DFT results

We ran PET-OMat-S (machine-learned potential) on InGaNSb (P3m1) (remark: without LO-TO splitting) and found that its top zone-centre optical mode is 496 cm-1.
When the (111) face of cubic Ru (ruthenium) (Fm-3m, no. 225) (6.6 Å slab) is calculated with WC, the density of states within about 0.2 eV of the Fermi energy is 0.996 states/eV per atom.
When the (010) face of monoclinic AlGaO3 (Cc, no. 9) (8.4 Å slab) is calculated with DFT (PBEsol), the computed lowest direct band-gap energy E_dir is 3.131 eV. Measurements on AlGaO3 (alloy, R-3c) find a band gap of 6.45 eV (film, XPS energy-loss onset).
We ran PET-MAD-S 1.6 (machine-learned potential) on orthorhombic Na9SbP2 (Immm, no. 71) (remark: doubtful: the cell and its end members may not have kept one structure) and found that its mixing enthalpy with respect to Fm-3m Na3P and Fm-3m Na3Sb is 8.554 meV per atom.
We ran optB88-vdW on monoclinic Mo3W2S3Se7 (Cm, no. 8) and found that its computed lowest direct band-gap energy E_dir is 1.508 eV.
When the (100) face of tetragonal Zn4MgS5 (I-4, no. 82) (12.8 Å slab) is calculated with PBEsol+D3, the ionisation energy is 5.90 eV.
We ran DFT (PBE) on the (001) face of cuprostibite (dicopper antimonide) (12.3 Å slab) and found that its mean nearest-neighbour distance is 2.615 Å, its distance between the top and bottom atomic planes of the slab is 10.12 Å and its minimum distance between any two atoms is 2.529 Å.
When a slab cut parallel to the (001) plane of In (indium) (approximately 7 Å thick, with Sn on the outermost In sites) is calculated with DFT (PBEsol) (remark: doubtful), the density of states within about 0.2 eV of the Fermi energy is 0.298 states/eV per atom.
When orthorhombic HfSiSn2O8 (Immm, no. 71) is calculated with DFT (PBE), the ΔE_f is -2.26 eV atom⁻¹.
When a neutral Ti antisite on the Zr site (Ti_{Zr}) in orthorhombic Pb2ZrTiO6 (PZT 50/50) (Imm2, no. 44) (relative to the pure elements, supercell of 40 atoms) is calculated with DFT (PBE), the defect formation energy is 0.82 eV.
When a neutral Cu interstitial in ZnO (P42/mnm) (32-atom cell, from the pure elements) is calculated with MACE-MPA-0 (machine-learned potential), the defect formation energy is 2.32 eV.
We ran WC on diamond-cubic germanium (Fd-3m, no. 227) and found that its atomic volume is 23.0 Å³ per atom. Measurements on Ge (Fd-3m) find a volume of 22.64 Å³/atom (298 K, diffraction).
We ran HSE06 hybrid DFT on K2PdBr4 (P4/mmm) and found that its computed E_g is 2.50 eV. In the lab, it shows an optical gap of 1.82 eV (single crystal, 8 K, optical absorption).
We ran optB88-vdW on rhombohedral BiSbSe2Te (R3m, no. 160) and found that its ΔE_f is -0.24 eV atom⁻¹.
When the (11-20) face of trigonal TiHgN2 (P3m1, no. 156) (3.4 Å slab) is calculated with AM05, the electron affinity (EA) is 2.53 eV.
When the (11-20) surface of ZrSiC2 (P3m1) (6.6 Å film) is calculated with DFT-LDA, the electron affinity (EA) is 3.96 eV.
We ran DFT (PBEsol) on an Al atom occupying a Ge lattice site (Al_{Ge}) in Heusler Pd2LiGe (12.5% Al-doped) and found that its density of states within about 0.4 eV of the Fermi energy is 0.452 states/eV per atom.
When the (010) surface of SiGe (Pmm2) (21.8 Å film, hydrogen-capped) is calculated with rVV10, the ionisation energy is 4.58 eV.
When a sheet of In4TeSe2S (Cm) (1 layer) is calculated with PBE+D3(BJ) (remark: doubtful), the electron affinity (EA) is 4.18 eV.
We ran PET-MAD-S 1.6 (machine-learned potential) on orthorhombic Si3GeSn2 (Imm2, no. 44) and found that its ΔE_f is 0.12 eV atom⁻¹.
We ran DFT (PBEsol) on a neutral H interstitial in MoIr (R-3m) (32-atom cell) and found that its maximum atomic displacement in the host lattice is 0.048 Å.
When a Sb atom occupying a Ge lattice site (Sb_{Ge}) (next to 3 Co and 6 Ti) in trigonal Co3Ti3Ge2Si (P3, no. 143) (1 out of 6) is calculated with DFT (PBEsol), the density of states within about 0.4 eV of the Fermi energy is 0.768 states/eV per atom.
We ran DFT (PBEsol) on monoclinic Ta2AsP (Pc, no. 7) and found that its mean interatomic distance between arsenic and its 6 nearest neighbouring atoms is 2.572 Å and its mean interatomic distance between phosphorus and its 6 nearest neighbouring atoms is 2.554 Å.
We ran r2SCAN meta-GGA on a neutral B antisite on the Al site (B_{Al}) (site 2 of 2) in trigonal AlBN2 (P3m1, no. 156) ((0001) biaxial strain ε = -2% (indexed on the ordered crystal's axes), 32 atoms per cell, elemental reference states) (remark: doubtful: it includes the strain energy of another functional's geometry) and found that its defect formation energy is 0.19 eV.
When tetragonal HfCo2Si2 (I4/mmm, no. 139) is calculated with DFT-LDA, the density of states within about 0.4 eV of the Fermi energy is 0.561 states/eV per atom.
When the (100) face of orthorhombic InMn2B2 (Cmmm, no. 65) (4.3 Å slab) is calculated with rev-vdW-DF2 (remark: doubtful), the density of states within about 0.2 eV of the Fermi energy is 1.438 states/eV per atom.
We ran DFT (PBE) on triclinic SnSi2GeO8 (P-1, no. 2) and found that its ΔE_f is -2.05 eV atom⁻¹.
When trigonal Al2PSb (P3m1, no. 156) is calculated with r2SCAN meta-GGA, the lattice constant a is 4.102 Å, the unit cell dimension c is 6.787 Å, the theoretical density is 3.471 g/cm³, the mean nearest-neighbour distance is 2.456 Å and the minimum distance between any two atoms is 2.383 Å.
When a Sb atom occupying a Sn lattice site (Sb_{Sn}) in rhombohedral SnCdTe3 (R3m, no. 160) (14.3% Sb-doped) is calculated with r2SCAN+D3(BJ), the density of states within about 0.4 eV of the Fermi energy is 0.496 states/eV per atom.
We ran DFT (PBE) on the (001) surface of rock-salt HfN (Fm-3m) (6.7 Å film) and found that its E_vac − E_F is 2.11 eV. As measured, HfN (Fm-3m) has a work function of 3.7 eV.
We ran DFT (PBE) on the (10-10) surface of wurtzite GaN (P63mc) (8.3 Å film) and found that its ionisation energy is 5.81 eV. Experimentally, GaN (P63mc) has an ionisation energy of 7.5 eV (p-type; sum of electron affinity and band gap).
We ran SCAN on the (11-20) surface of Ga2AlAsSb2 (P3m1) (6.4 Å film) (remark: doubtful: it includes the strain energy of another functional's geometry) and found that its specific surface energy is 0.64 J m⁻².